Simulation summary

Q: What does r²SCAN give for ScRh2Be [P4/mmm, #123]?
A: The volume is 13.6 Å³ per atom.

Task: estimate the r²SCANh result for NaRhGeO4 [P-6, #174].
Answer: volume 10.0 Å³ per atom

Task: estimate the HSE06+D3 result for Pb2GaO3Cl [R32, #155].
Answer: volume 21.1 Å³ per atom

Task: estimate the r²SCAN+U result for Rb2InCrCl6 [Fm-3m, #225].
Answer: volume 29.1 Å³ per atom

Task: estimate the HSE result for LuY2O4F [C2/m, #12].
Answer: volume 14.2 Å³ per atom

Task: estimate the r²SCAN result for MgZnSi2O6 [C2/c, #15].
Answer: volume 10.9 Å³ per atom

Task: estimate the vdW-DF-cx result for AsTe [P2_1/c, #14].
Answer: volume 26.3 Å³ per atom

Q: What does r²SCAN give for Pd3Pt3In2Ge [P-62m, #189]?
A: The volume is 16.1 Å³ per atom.

Task: estimate the GGA-PBE result for RbAlO2 [Cmce, #64].
Answer: volume 17.4 Å³ per atom
Experimentally, RbAlO2 (Fd-3m) has a volume of 15.47 Å³/atom (diffraction).

Task: estimate the GGA-PBE result for Y2PtI2 [P-3m1].
Answer: volume 34.9 Å³ per atom

Q: What does r²SCAN+rVV10 give for Sc(SO4)Br [P4/nmm, #129]?
A: The volume is 16.1 Å³ per atom.

Q: What does r²SCAN+rVV10 give for tetragonal BiOBr [P4/nmm, #129]?
A: The volume is 21.0 Å³ per atom.
Experimentally, BiOBr (P4/nmm) has a volume of 20.64 Å³/atom (diffraction).